Ca3P2O8 [R-3] by r2SCAN meta-GGA (remark: without LO-TO splitting) => highest zone-center phonon 1097 cm⁻¹; vs experiment: Ca3P2O8 (R-3m): highest zone-centre phonon 1095 cm⁻¹ (powder, Raman)
CaNb2O6 [P-31m] by HSE06 hybrid DFT => volume 13 Å³ per atom; vs experiment: CaNb2O6 (Pbcn): volume 12.41 Å³/atom (diffraction)
Zn5Sb2Br4 [P321] by r2SCAN+rVV10 => volume 35 Å³ per atom
SnAlBaH [P3m1] by r2SCAN meta-GGA => formation energy -0.6 eV per atom
AlIn3HgMg5 [P4mm] by r2SCAN meta-GGA => plasmonic quality −ε1/ε2 at 800 nm 1.17, reflectance at 800 nm 77 %, transmittance of daylight through a film 10 nm thick 14 %
SnGa2ZnP4 [Pm] by HSE06 hybrid DFT => calculated band gap 1.6 eV
MgPd2Cu [Fm-3m] by r2SCAN meta-GGA => volume 14 Å³ per atom
InHg3Se4Br [P1] by r2SCAN+rVV10 => magnetic moment 0.0 μB per atom
ZnNi [Cmmm] by a learned potential, on a structure that the potential relaxed and DFT didn't => volume by a learned potential, on a structure that it relaxed and DFT didn't 11.82 Å³ per atom, formation energy by a learned potential, on a structure that it relaxed and DFT didn't -0.254 eV per atom, energy above rivals by a learned potential, on a structure that it relaxed and DFT didn't 36 meV per atom; vs experiment: ZnNi (Pm-3m): volume 12.30 Å³/atom (diffraction)
Nd2Ti2O7 [P21] by DD-r2SCANH (remark: 4f levels left out) => excess of the least direct gap over the band gap by DD-r2SCANH 0.00 eV
Li2EuGeS4 [I-42m] by r2SCAN meta-GGA => depth of absorption at 30.4 nm by TDDFT 67.0 nm, depth of absorption at 58.4 nm by TDDFT 20.7 nm, reflectance at 30.4 nm by TDDFT 0.29 %, reflectance at 58.4 nm by TDDFT 4.6 %, depth of absorption at 30.4 nm over that at 58.4 nm 3.2
SiPCl [P-3m1] by r2SCAN+rVV10 => electron effective mass 0.34 electron masses
TaNa3O4 [I-43m] by r2SCAN, of the electrons alone, at long wavelengths => refractive index 1.747, birefringence 0.000
BiCl3 [P6_3/m] by DD-r2SCANH with spin-orbit coupling => calculated band gap 3.7 eV
ZrTi3Fe8Si4 [Pm-3m] by r2SCAN meta-GGA => magnetic moment 0.0 μB per atom
Na2TlAlS4 [I-4] by a calculation of effective masses (r2SCAN on HSE06's structure, without spin-orbit coupling) => mean hole mass 2.04 mₑ, density-of-states mass of the electrons 0.45 mₑ, electron mass in the lightest direction 0.48 mₑ, electron mass in the heaviest direction 0.49 mₑ, electrons' distance to the next band at their edge 2.12 eV, density-of-states mass of the holes 3.51 mₑ